Task: estimate the MACE-MPA-0+D3(BJ) (machine-learned potential) result for thortveitite-type indium digermanate (uniaxial strain ∥ [001]: +2.4%).
Answer: V/N 13.3 Å³ per atom
As measured, unstrained In2Ge2O7 (C2/m) has a volume of 12.73 Å³/atom (300 K, diffraction).

Q: What does PET-OMat-S (machine-learned potential) give for W2TeO9 in No. 123 (remark: without LO-TO splitting)?
A: The maximum zone-center phonon frequency (no LO-TO splitting) is 951 cm⁻¹.

Q: What does WC give for PdSr2O3 in No. 71 (remark: without LO-TO splitting)?
A: The maximum zone-center phonon frequency (no LO-TO splitting) is 658 cm⁻¹.

Q: What does DFT-PBEsol give for Ta2Ti in No. 164?
A: The density is 13.14 g cm⁻³, the mean nearest-neighbor separation is 2.795 Å, the length of lattice vector a is 4.600 Å, the unit-cell edge length c is 2.826 Å and the mean Ti-site bond distance (CN = 8) is 2.836 Å.

Task: estimate the DFT-r2SCAN result for Al6Ru3Ti in No. 38 (under 20 GPa).
Answer: length of lattice vector a 4.228 Å, unit cell dimension b 4.226 Å, unit-cell edge length c 14.32 Å, density 6.656 g cm⁻³, mean nearest-neighbor separation 2.499 Å and smallest first-neighbour distance of aluminum 2.451 Å

Task: estimate the DFT-r2SCAN result for LiGaGe-type lithium zinc antimonide (remark: doubtful).
Answer: electron effective mass m* 0.14 m₀

Q: What does PET-OMat-S (machine-learned potential) give for hexagonal iron monoselenide in No. 194?
A: The V/N is 16.8 Å³ per atom.
Experiment gives it a volume of 17.06 Å³/atom (diffraction).

Q: What does DFT (LDA) give for ZrSnSe4 in I-4?
A: The calculated energy band gap is 0.81 eV.

Q: What does PBE+D3(BJ) give for MoW3Te8 in No. 6 (uniaxial strain ∥ [001]: +1.5%)?
A: The V/N is 24.8 Å³ per atom.

Task: estimate the PBE+U result for Co3SrO4 in No. 1.
Answer: V/N 12.3 Å³ per atom

Q: What does CHGNet 0.3.0 (machine-learned potential) give for Al2PSb in No. 156 (uniaxial strain ∥ [11-20]: -1%)?
A: The V/N is 24.4 Å³ per atom.

Task: estimate the DFT-PBE result for Cd2MgS3 in No. 186 (biaxially strained by +2% in the (10-10) plane, cell otherwise fixed).
Answer: calculated minimum direct band gap 1.438 eV

Task: estimate the DFT-PBEsol result for Hf2SrBaO6 in No. 123 (under 4.5 GPa) (remark: doubtful).
Answer: harmonic average of the effective mass of holes over crystal directions 1.192 m₀

Task: estimate the MACE-MPA-0 (machine-learned potential) result for TiZrCa2O4S2 in No. 107.
Answer: formation enthalpy -2.84 eV atom⁻¹

Q: What does r2SCAN+D3(BJ) give for PbSn6Si3 in No. 8?
A: The electronic DOS in a window of about ±0.2 eV centered on the Fermi energy is 0.018 states/eV per atom.

Task: estimate the DFT-PBEsol result for AlSb in Pa-3.
Answer: density 4.650 g cm⁻³, mean nearest-neighbor separation 2.653 Å, length of lattice vector a 7.518 Å and minimum Al–neighbor distance d_min 2.653 Å
Measurements on AlSb (sphalerite, F-43m) find a density of 4.218 g/cm³.